Calculated properties

DFT (PBE) run on platinum nickel silicide PtNi₃Si₄ (Pm) finished: formation enthalpy = -0.54 eV per atom
r2SCAN meta-GGA run on tin phosphide SnP (P-3m1) (remark: doubtful: it includes the strain energy of another functional's geometry) finished: formation enthalpy = 0.01 eV per atom
PET-MAD-S 1.6 (machine-learned potential) run on Tl2InI3 (Cmmm) finished: mean atomic volume = 38.3 Å^3/atom
DFT (PBEsol) run on magnesium zinc oxide MgZnO₂ (P3m1), (0001) in-plane biaxial strain of +1% finished: me* = 0.24 m0
PET-OMat-S+D3(BJ) (machine-learned potential) run on yttrium indium nitride Y₂In₃N₅ (R-3m) finished: Hill-averaged shear modulus GH = 88.93 GPa, Young's modulus (Voigt–Reuss–Hill average) = 226.2 GPa, elastic constant C11 = 314.9 GPa, elastic constant C12 = 108.1 GPa, elastic constant C13 = 91.50 GPa, elastic constant C33 = 280.3 GPa
DFT (PBE) run on IrAl₅Cu intermetallic (P-6m2), (0001) in-plane biaxial strain of +4.5% finished: ε⊥ (normal to the (0001) plane) = -3.914 %
DFT (PBEsol) run on Rb₂KAsF₆ (Fm-3m), under +0.75% shear between [001] and [110] (remark: doubtful: the k-points may have missed a band edge, or a crossing of bands) finished: me* = 2.22 m0
rSCAN run on mercury gallium sulfide HgGa₂S₄ (Ama2) finished: me* = 0.24 m0
PW91 run on CsCl-type NiAl, ε_[111] = -1%, uniaxial finished: average DOS within approximately ±0.2 eV of the Fermi level = 0.419 states/eV per atom, average vF = 7.011 10⁵ m/s, energy relative to the unstrained structure = 1.116 meV/atom, applied uniaxial stress (σ > 0 for tension) = -2.954 GPa
GFN1-xTB (tight binding) run on GeSi₃ (P3m1), (0001) in-plane biaxial strain of -2.4% finished: energy relative to the unstrained structure = 15.15 meV/atom, mean in-plane normal stress in the tension-positive convention = -4.646 GPa
DFT-LDA run on Ta₂W₃C₂N₃ (Pm) finished: ⟨d⟩ from the Ta site to its 6 NNs = 2.196 Å
DFT (PBE) run on VSeTe, sheet finished: average DOS within approximately ±0.2 eV of the Fermi level = 0.548 states/eV per atom, spin polarization near EF = -53.50 %, largest atomic spin magnetic moment = 0.775 μ_B
HSE06@PBE run on In₈Te₂Se₅S, isolated sheet, +1.5% in-plane uniaxial strain perpendicular to the shortest lattice vector finished: CBM depth below vacuum = 4.04 eV
PET-OMAD-S (machine-learned potential) run on B2 AlPd (Pm-3m), ε_[110] = -0.8%, uniaxial (remark: without LO-TO splitting) finished: highest phonon wavenumber at q = 0 (without LO–TO splitting) = 242 1/cm
DFT (PBE) run on RuFeAl₂ intermetallic (P4/mmm), under 6 GPa finished: relative volume change = -3.077 %
PET-OMat-S (machine-learned potential) run on indium gallium aluminum arsenide InGaAl₄As₆ (P3m1) finished: compression modulus = 62 GPa
DFT (PBEsol) run on silver copper oxide Ag₂CuO₃ (C2/c), uniaxial strain ∥ [100]: +4.5%, transverse dimensions constant finished: average DOS within approximately ±0.4 eV of the Fermi level = 0.522 states/eV per atom, energy relative to the unstrained structure = 16.51 meV/atom, applied uniaxial stress (σ > 0 for tension) = 9.088 GPa
DFT (PBEsol) run on K₂N₂O₃S₃ (Pm) finished: calculated bandgap energy = 1.11 eV
SCAN run on strontium zirconium selenide SrZrSe₃ (P6₃/mmc) (remark: doubtful) finished: average DOS within approximately ±0.2 eV of the Fermi level = 0.095 states/eV per atom
rev-vdW-DF2 run on GeReS₂Se₂ (P3m1), lattice fixed to that of PdReS₂Se₂ finished: average DOS within approximately ±0.2 eV of the Fermi level = 0.552 states/eV per atom, spin polarization near EF = 46.18 %, largest atomic spin magnetic moment = 0.662 μ_B
DFT (PBE) run on Sn₂Ge₃SiN₈ (C2), (001) biaxial strain, ε∥ = +3.6%, ε⊥ = 0 (remark: doubtful) finished: hole effective mass (harmonic mean over directions) = 1.705 m0
DFT (PBE) run on cubic perovskite PbTiO₃ finished: Voigt-Reuss-Hill Poisson ratio ν_VRH = 0.276, speed of sound (longitudinal, polycrystalline) = 6.059 km s⁻¹, aggregate shear-wave velocity VS = 3.372 km s⁻¹, Debye temperature derived from elastic moduli = 482.3 K [experiment: PbTiO3 (perovskite, P4mm): Poisson's ratio = 0.2 (ceramic, approximate); PbTiO3 (P4mm): Debye temperature = 337 K (polycrystal, calorimetric, specific heat)]
MACE-MPA-0 (machine-learned potential) run on La4Y2O9 (C2/m), at 10 GPa finished: mean atomic volume = 14.5 Å^3/atom
r2SCAN meta-GGA run on Ge₃Si (P3m1) finished: calculated bandgap energy = 0.34 eV
rev-vdW-DF2 run on tungsten hafnium sulfide W₃HfS₈ (P-6m2), lattice fixed to that of W₃VS₈ finished: average DOS within approximately ±0.4 eV of the Fermi level = 0.128 states/eV per atom
PET-OMat-S (machine-learned potential) run on Ti₃C₂Sn MAX phase finished: mean atomic volume = 13.4 Å^3/atom
DFT (PBEsol) run on PbVNSb (P3m1) finished: mean atomic volume = 20.3 Å^3/atom
HSEsol run on BiTeBr (P63mc) finished: calculated min. direct gap = 1.649 eV [experiment: BiTeBr (P3m1): smallest direct gap = 0.5 eV (295 K, absorption edge)]
DFT (PBE) run on WNb intermetallic (Cmmm), lattice fixed to that of WMo finished: average DOS within approximately ±0.2 eV of the Fermi level = 0.571 states/eV per atom, average vF = 8.102 10⁵ m/s, Hill-averaged shear modulus GH = 102.3 GPa, Young's modulus (Voigt–Reuss–Hill average) = 275.2 GPa, Voigt-Reuss-Hill Poisson ratio ν_VRH = 0.344, speed of sound (longitudinal, polycrystalline) = 5.470 km s⁻¹
mBJ run on magnesium scandium hafnium oxide MgSc₂HfO₆ (P-3m1), lattice fixed to that of MgAl₂HfO₆ finished: me* = 0.98 m0
DFT-LDA run on Nb₂SSe₃, isolated sheet finished: work function Φ = 5.97 eV
DFT (PBE) run on Zn2As2O7 (C2/m) finished: formation enthalpy = -1.28 eV per atom